Computed values

Crystal & Space group & System & Theory & Remark & Result & experiment \\
\hline
Y$_2$Ir$_3$Si$_5$ & C2/c, no. 15 & Al$_\text{Si}$ (site 1 of 3), 1 in 20 & r²SCAN & - & lattice parameter a 12.84 angstrom; unit-cell edge length b 9.964 angstrom; unit-cell parameter c 5.804 angstrom; mean distance between the dopant and its 4 nearest neighbours 2.499 angstrom; volume change per atom 0.344 % & - \\
Sc$_3$AlO & Pm-3m, no. 221 & - & r²SCAN & - & lattice parameter a 4.371 angstrom & - \\
Ti2Pd & Fmmm & - & r²SCAN & - & lattice parameter a 4.384 angstrom; unit-cell edge length b 4.386 angstrom; unit-cell parameter c 9.938 angstrom; ρ 7.026 g/cm3; nearest-neighbor distance averaged over all atoms 2.733 angstrom; average nearest-neighbor distance around Ti (CN = 14) 2.932 angstrom & - \\
ScRh$_2$Pt & P4/mmm, no. 123 & Ag$_\text{Rh}$, 25% Ag & r²SCAN & - & lattice parameter a 3.955 angstrom; unit-cell parameter c 3.971 angstrom; mean distance between the dopant and its 12 nearest neighbours 2.800 angstrom; volume change per atom 2.925 % & - \\
W$_3$GeSi$_5$ & I4mm, no. 107 & - & r²SCAN & - & lattice parameter a 3.231 angstrom; unit-cell parameter c 23.61 angstrom; ρ 10.31 g/cm3; nearest-neighbor distance averaged over all atoms 2.590 angstrom; minimum nearest-neighbour distance 2.561 angstrom & - \\
Ba$_2$CN$_2$BrI & Cm, no. 8 & - & PBEsol & - & lattice parameter a 10.38 angstrom; unit-cell edge length b 4.651 angstrom; unit-cell parameter c 8.070 angstrom & - \\
orthorhombic CaVO$_3$ & Pnma, no. 62 & - & r²SCAN & - & lattice parameter a 5.328 angstrom; unit-cell edge length b 7.497 angstrom; unit-cell parameter c 5.292 angstrom & b = 7.521 Å (on the paper's own axes) \\
Ca$_2$PdCuP$_2$ & P-6m2, no. 187 & Mg$_\text{Ca}$, 1 in 18 & r²SCAN & - & lattice parameter a 4.017 angstrom; unit-cell parameter c 8.162 angstrom; mean distance between the dopant and its 12 nearest neighbours 3.045 angstrom; volume change per atom -1.004 % & - \\
ordered CdS$_{0.5}$Se$_{0.5}$ & Pm, no. 6 & - & r²SCAN & - & lattice parameter a 7.352 angstrom; unit-cell edge length b 4.245 angstrom; unit-cell parameter c 10.41 angstrom & - \\
BaGd$_2$PdO$_5$ & P4/mbm, no. 127 & - & PBEsol & - & lattice parameter a 6.554 angstrom; unit-cell parameter c 5.833 angstrom; ρ 8.460 g/cm3; nearest-neighbor distance averaged over all atoms 2.190 angstrom; minimum nearest-neighbour distance 1.982 angstrom & a = 6.608, c = 5.873 Å (diffraction) \\
ordered Sn$_{0.375}$Ge$_{0.5625}$Si$_{0.0625}$ & Cm, no. 8 & - & r²SCAN & - & lattice parameter a 15.80 angstrom; unit-cell edge length b 4.213 angstrom; unit-cell parameter c 14.66 angstrom & - \\
TaIr$_2$Cu & I4/mmm, no. 139 & Pd$_\text{Ir}$, 1 in 16 & r²SCAN & - & lattice parameter a 4.016 angstrom; unit-cell parameter c 7.173 angstrom; mean distance between the dopant and its 12 nearest neighbours 2.749 angstrom; volume change per atom 0.073 % & - \\
ScNbSi & P4/nmm, no. 129 & - & r²SCAN & - & lattice parameter a 3.898 angstrom; unit-cell parameter c 7.343 angstrom; ρ 4.940 g/cm3; nearest-neighbor distance averaged over all atoms 2.764 angstrom; average nearest-neighbor distance around Sc (CN = 5) 2.841 angstrom & - \\
YB$_6$ & Pm-3m, no. 221 & F$_\text{B}$, 1 in 24 & PBEsol & - & lattice parameter a 4.119 angstrom; mean distance between the dopant and its 5 nearest neighbours 2.193 angstrom; volume change per atom 2.605 % & - \\
ordered Sn$_{0.75}$Ge$_{0.25}$Se & Pm, no. 6 & - & r2SCAN+rVV10 & - & lattice parameter a 4.590 angstrom; unit-cell edge length b 4.036 angstrom; unit-cell parameter c 11.35 angstrom & - \\
Ba$_4$SbTe$_2$Cl & I4/mmm, no. 139 & S$_\text{Cl}$, 1 in 5 & r²SCAN & - & lattice parameter a 6.967 angstrom; unit-cell parameter c 13.96 angstrom; mean distance between the dopant and its 6 nearest neighbours 3.309 angstrom; volume change per atom -0.502 % & - \\
BiSb$_5$Te$_9$ & P3m1, no. 156 & - & r2SCAN+D3(BJ) & - & lattice parameter a 4.300 angstrom; unit-cell parameter c 30.96 angstrom & - \\
NbAu$_2$ & P6/mmm, no. 191 & Sb$_\text{Nb}$, 16.7% Sb & r²SCAN & - & lattice parameter a 4.705 angstrom; unit-cell parameter c 2.772 angstrom; mean distance between the dopant and its 14 nearest neighbours 3.050 angstrom; volume change per atom 2.816 % & - \\
Zn$_3$Al$_2$Se$_6$ & R3, no. 146 & Cd$_\text{Al}$ (site 1 of 2), 1 in 8 & r²SCAN & - & lattice parameter a 6.874 angstrom; unit-cell parameter c 19.39 angstrom; mean distance between the dopant and its 4 nearest neighbours 2.627 angstrom; volume change per atom 0.395 % & - \\
full-Heusler Ba$_2$AuSb & - & - & r²SCAN & - & lattice parameter a 8.268 angstrom & - \\
Bi2Te3-type In$_2$Te$_3$ & - & Ti$_\text{In}$, 1 in 14 & r2SCAN+D3(BJ) & - & lattice parameter a 4.240 angstrom; unit-cell parameter c 29.95 angstrom; mean distance between the dopant and its 6 nearest neighbours 2.829 angstrom; volume change per atom 0.738 % & - \\
Ta3MoC2 & P3m1 & B substituting for C (next to 3 Mo and 3 Ta), 1 in 8 & r²SCAN & - & lattice parameter a 3.108 angstrom; unit-cell parameter c 9.736 angstrom; mean distance between the dopant and its 6 nearest neighbours 2.183 angstrom; volume change per atom 0.535 % & - \\
ordered GaAs$_{0.5}$Sb$_{0.5}$ & I-42d, no. 122 & - & HSE06 & - & lattice parameter a 5.910 angstrom; unit-cell parameter c 11.78 angstrom; ρ 5.427 g/cm3; nearest-neighbor distance averaged over all atoms 2.517 angstrom; minimum nearest-neighbour distance 2.476 angstrom & - \\
Mn$_2$AuS$_4$ & Fd-3m, no. 227 & Bi$_\text{Au}$, 1 in 4 & PBEsol & - & lattice parameter a 9.891 angstrom; mean distance between the dopant and its 4 nearest neighbours 2.584 angstrom; volume change per atom 3.031 % & - \\
CaSc$_2$O$_4$ & I4$_1$/amd, no. 141 & P$_\text{O}$, 1 in 16 & r²SCAN & - & lattice parameter a 6.495 angstrom; unit-cell parameter c 9.176 angstrom; mean distance between the dopant and its 4 nearest neighbours 2.646 angstrom; volume change per atom 2.801 % & - \\
ordered PbS$_{0.5}$Se$_{0.5}$ & Cm, no. 8 & - & r²SCAN & - & lattice parameter a 14.26 angstrom; unit-cell edge length b 4.295 angstrom; unit-cell parameter c 12.19 angstrom & - \\
Cs$_2$RbOCl & Cmcm, no. 63 & F$_\text{O}$, 1 in 6 & r²SCAN & - & lattice parameter a 4.341 angstrom; unit-cell edge length b 14.83 angstrom; unit-cell parameter c 10.77 angstrom; mean distance between the dopant and its 6 nearest neighbours 3.017 angstrom; volume change per atom 2.551 % & - \\
Nb2C & P-3m1 & Sn substituting for Nb, 1 in 18 & r²SCAN & - & lattice parameter a 3.137 angstrom; unit-cell parameter c 5.003 angstrom; mean distance between the dopant and its 3 nearest neighbours 2.459 angstrom; volume change per atom 0.701 % & - \\
orthorhombic CuSiO$_3$ & Pmma, orthorhombic & boron substituting for copper, substituted fraction x = 1/8 & r2SCAN+D3(BJ) & not the ground state & lattice parameter a 8.415 angstrom; unit-cell edge length b 2.802 angstrom; unit-cell parameter c 4.658 angstrom; mean distance between the dopant and its 4 nearest neighbours 1.557 angstrom; volume change per atom -2.431 % & - \\
W2CrSe4Te2 & P3m1 & - & r2SCAN+rVV10 & not the ground state; doubtful & lattice parameter a 3.346 angstrom; unit-cell parameter c 20.77 angstrom & - \\
FeRhCo$_2$ & I-4m2, no. 119 & Mn$_\text{Rh}$, 1 in 8 & r²SCAN & - & lattice parameter a 3.650 angstrom; unit-cell parameter c 7.275 angstrom; mean distance between the dopant and its 12 nearest neighbours 2.593 angstrom; volume change per atom -0.218 % & - \\
CaPbSn$_2$O$_6$ & Amm2, no. 38 & - & HSE06 & - & lattice parameter a 3.776 angstrom; unit-cell edge length b 7.705 angstrom; unit-cell parameter c 9.847 angstrom & - \\